Simulation summary

With PET-OMat-S (machine-learned potential), we obtain for Sc₈Ge₄TeSe₃ (R3̄m) (fixed Sc₈Si₄TeSe₃ cell) an isotropic shear modulus μ (Hill approximation) of 41.41 GPa, a Hill-averaged Young's modulus of 105.1 GPa, a stiffness matrix element C11 of 122.5 GPa, a stiffness matrix element C12 of 46.38 GPa, a stiffness matrix element C13 of 55.79 GPa and a stiffness matrix element C33 of 123.1 GPa.
With AM05, we obtain for MgInCl₅ (Immm) (remark: doubtful: it includes the strain energy of another functional's geometry) a ΔEf of -1.21 eV/atom.
With r2SCAN meta-GGA, we obtain for Sc₂TaNbO₈ (Pnc2) a ΔEf of -3.37 eV/atom.
Calculations on LuCoAl₄ (Cmcm) (fixed LaCoAl₄ cell) with GGA-PBEsol yield an average nearest-neighbor distance of 2.575 Å and an average distance from the Lu site to its 15 nearest neighbors of 3.210 Å.
With GGA-PBEsol, we obtain for Zr₂AgAuHg₄ (Amm2) a cell volume per atom of 19.7 Å³/atom.
With BEEF-vdW, we obtain for Y₄PdAu₂Zn (R3̄m) a ΔEf of -0.73 eV/atom.
With r2SCAN meta-GGA, we obtain for Pb₂SiGe₂ (R3m) a density of states N(E) averaged over approximately EF ± 0.2 eV of 0.273 states/eV per atom.
With r2SCAN meta-GGA, we obtain for LiIO3 (P63) (-1% uniaxial strain along [0001]) a conduction-band effective mass of 0.73 m_e.
Calculations on CrRuIr₂ (P4/mmm) with GGA-PBEsol yield a net magnetization of 0.20 Bohr magnetons per atom.
Calculations on Pd₂GeSi (Pmma) with r2SCAN meta-GGA yield a cell volume per atom of 15.0 Å³/atom.
Calculations on CuPtNi2Al2 (Amm2) (+0.8% uniaxial strain along [001]) with r2SCAN meta-GGA yield a longest center-to-vertex distance in the Cu coordination polyhedron of 2.666 Å and an average transverse strain of -0.302 %.
Calculations on TmNiGe (P6₃/mmc) (fixed TmAuGe cell) with GGA-PBEsol yield a net magnetization of 0.48 Bohr magnetons per atom.
Calculations on Ti₃Nb₃Pt₂ (Pmm2) with PET-OMat-S (machine-learned potential) yield a lowest Γ-point phonon frequency excluding acoustic modes (imaginary reported as negative) of 103.6 cm^-1.
Calculations on La₂Co₂NiPt (Pmma) (Pmma chemical order, 0% hetero-pairs) with GGA-PBEsol yield a cell volume per atom of 19.3 Å³/atom.
With PET-MAD-S 1.6 (machine-learned potential), we obtain for LaAgAsF (P4/nmm) a ΔEf of -2.10 eV/atom.
With r²SCAN50, we obtain for MgZnAl4Se8 (R3m) a theoretical direct gap Eg,dir of 4.260 eV.
Calculations on BaHg2 (Imma) with GGA-PBEsol yield a cell volume per atom of 29.7 Å³/atom.
With rev-vdW-DF2, we obtain for Y6Cu4AgAu (I4/mmm) (remark: doubtful: it includes the strain energy of another functional's geometry) a ΔEf of -0.40 eV/atom.
Calculations on an isolated sheet of Hf₃S₄Se₂ with HSE06@PBE yield a valence band maximum below the vacuum level of 6.26 eV.
Calculations on Cd2ZnSe2Te (I-4m2) with SevenNet-0 (machine-learned potential) yield a bulk elastic modulus of 44 GPa.
With r2SCAN meta-GGA, we obtain for Y₂Co₂CIn₂ (C2/m) a shortest Co–neighbor distance in the first coordination shell of 1.755 Å and a longest center-to-vertex distance in the Co coordination polyhedron of 1.755 Å.
Calculations on In₄B₃P₇ (Imm2) with r2SCAN meta-GGA yield a hole conductivity effective mass (directional harmonic mean) of 0.208 m_e.
With PET-OMat-S (machine-learned potential), we obtain for CoV₃Ge₂ (P3m1) a lowest Γ-point phonon frequency excluding acoustic modes (imaginary reported as negative) of 62.77 cm^-1.
Calculations on C₁₀H₁₆N₂O₈Pd (P1) (pressurized to 0.5 GPa) with rVV10 (remark: doubtful) yield a hole conductivity effective mass (directional harmonic mean) of 9.289 m_e.
Calculations on CuNbO₃ (C2/m) (uniaxial strain ∥ [100]: +4.5%) with HSE06 hybrid DFT yield an a of 9.974 Å, a unit-cell parameter b of 8.413 Å, a c of 6.842 Å, a ρ of 4.735 g/cm^3, an average nearest-neighbor distance of 1.843 Å and a shortest O–neighbor distance in the first coordination shell of 1.769 Å. As measured, CuNbO3 (C2/m) has a = 9.499, b = 8.439, c = 6.768 Å (powder X-ray diffraction, on the paper's own axes).
With HSE06 hybrid DFT, we obtain for Zr₃O (R3̄c) (+1% (112̄0) biaxial strain) a cell volume per atom of 18.0 Å³/atom. Measurements on unstrained Zr3O (R-3c) find a volume of 17.83 Å³/atom (diffraction).
With TPSSh, we obtain for C₈H₆S₂ (P2₁/c) a theoretical direct gap Eg,dir of 3.323 eV.
With r2SCAN meta-GGA, we obtain for ScRhSnAl₄ (P4/mmm) a density of states N(E) averaged over approximately EF ± 0.2 eV of 0.295 states/eV per atom.
With MGGAC, we obtain for strontium titanate (SrTiO₃) (Amm2) a conduction-band effective mass of 0.67 m_e. In the lab, SrTiO3 (Pm-3m) shows an electron mass of 1.8 mₑ (roughly, a density-of-states mass, at light doping, below 9 K, from the electronic specific heat, on Nb-doped single crystals).
Calculations on LaNbS4 (I41/a) (on the lattice of LaVS4) with GGA-PBEsol yield a theoretical bandgap of 1.04 eV.
With BLYP, we obtain for Ag₈Ge (I4/mmm) (remark: doubtful: it includes the strain energy of another functional's geometry) a ΔEf of 0.13 eV/atom.
Calculations on Sr₂NaAuO₄ (P4/mmm) with DFT-LDA yield a conduction-band effective mass of 0.67 m_e.